First-principles data

Sc2GeSe4 [C2/m]; PET-MAD-S 1.6 (machine-learned potential) (remark: without LO-TO splitting); highest optical phonon frequency at Γ: 275 cm^-1
VPd [Pmma]; GGA-PBEsol (remark: without LO-TO splitting); highest optical phonon frequency at Γ: 245 cm^-1
GaN [P42/mnm]; r²SCAN (remark: without LO-TO splitting); highest optical phonon frequency at Γ: 752 cm^-1 [measured: GaN (F-43m): highest zone-centre phonon 552 cm⁻¹]
NaZr2AsTe2 [R-3m]; HSE (remark: without LO-TO splitting); highest optical phonon frequency at Γ: 255 cm^-1